Calculated properties

* ZnZr2 in I4/mmm, no. 139: LDA volume per atom 19.1 Å³ per atom
* Ga3P2Sb in I-4m2, -4.5% biaxial strain in the (110) plane, other dimensions held: PET-MAD-S 1.6+D3(BJ) (machine-learned potential) strain-induced change in total energy 50.97 meV/atom, mean in-plane stress σ∥ (positive = tensile) -8.994 GPa
* PtSi in P6_3mc, no. 186: PBE density of states N(E) averaged over approximately EF ± 0.2 eV 0.331 states/eV per atom, mean Fermi velocity ⟨vF⟩ 9.193 10⁵ m/s, Voigt–Reuss–Hill shear modulus 9.61 GPa, Young's modulus (Voigt–Reuss–Hill average) 27.96 GPa, energy relative to the Pnma phase 268.6 meV/atom
* IRb in Fm-3m, no. 225, in the RbBr lattice: HSE06 calculated min. direct gap 5.104 eV [expt.: unstrained IRb (rocksalt, Fm-3m): band gap 6.0 eV (80 K, direct, Γ15(3/2)-Γ1 interband threshold, optical absorption)]
* AgHgAsS3 in Cc: PBEsol direction-averaged hole mass mh (harmonic mean) 0.835 m_e
* O6Pb2SnTi in P4mm, no. 99: LDA+U electron effective mass m* 0.39 m_e
* Ag in C2/m, no. 12, (001) biaxial strain, ε = -1.2%: LDA density of states N(E) averaged over approximately EF ± 0.2 eV 0.253 states/eV per atom, mean Fermi velocity ⟨vF⟩ 14.49 10⁵ m/s, strain-induced change in total energy 1.669 meV/atom, mean in-plane stress σ∥ (positive = tensile) -1.431 GPa
* orthorhombic GeMgN2 in Pna2_1, no. 33, +2% strain applied along the [010] axis: HSE06@PBE calculated min. direct gap 3.994 eV [expt.: GeMgN2 (Pna21): band gap 4.28 eV (film, optical transmittance)]
* ordered Ga0.75Al0.25As in Cm, no. 8: PET-OMat-S (machine-learned potential) volume per atom 23.7 Å³ per atom
* layered LiNiO2 in R-3m, no. 166, (0001) biaxial strain, ε = +0.75%: PET-OMat-S (machine-learned potential) strain-induced change in total energy 0.868 meV/atom, mean in-plane stress σ∥ (positive = tensile) 2.108 GPa
* Br3InTl2 in Cmmm, no. 65: PBEsol volume per atom 29.7 Å³ per atom
* GeSb2Te4, sheet: PET-OMat-S (machine-learned potential) min. optical phonon freq. at Γ (imag. as negative) 24.51 1/cm
* ordered Hf0.75Ti0.25S2, freestanding sheet, in-plane strain: +1%, biaxial: HSE06+D3(BJ) calculated min. direct gap 1.549 eV
* ordered ZnSe0.2Te0.8 in Imm2, no. 44: PBEsol volume per atom 26.6 Å³ per atom
* ordered Hf0.5Zr0.5Si0.5Ge0.5 in Pmm2, no. 25: PBE formation energy -0.52 eV per atom
* ordered SrHf0.5Zr0.5O3 in P4/mmm, no. 123, under 5 GPa: r2SCAN electron effective mass m* 0.50 m_e
* rock-salt NZr: PW91 density of states at the Fermi level 0.338 states/eV per atom, mean Fermi velocity ⟨vF⟩ 10.21 10⁵ m/s
* ordered Sc0.25Ga0.25Al0.5N in Pm, no. 6: PBEsol electron effective mass m* 0.31 m_e
* CdGeO7SiSn in P1, no. 1: HSE06@PBE calculated energy gap 4.14 eV
* MgMo4Al in C2/m, -1.2% biaxial strain in the (001) plane: PBEsol calculated energy gap 0.00 eV
* ordered In0.75Ga0.25P0.75As0.25 in Imm2, no. 44, Imm2 site ordering, fraction of unlike pairs = 42%: MACE-MPA-0+D3(BJ) (machine-learned potential) volume per atom 25.1 Å³ per atom
* AlGaO3 in R3, no. 146: MACE-MPA-0 (machine-learned potential) formation energy -2.57 eV per atom
* INPb2 in R-3m, no. 166: r2SCAN a 3.908 Å, lattice constant c 23.57 Å, theoretical density 8.872 g/cm³, mean distance to the closest neighbouring atom 2.824 Å
* F4NaP in R-3m, no. 166: PET-MAD-S 1.6+D3(BJ) (machine-learned potential) min. optical phonon freq. at Γ (imag. as negative) -356.8 1/cm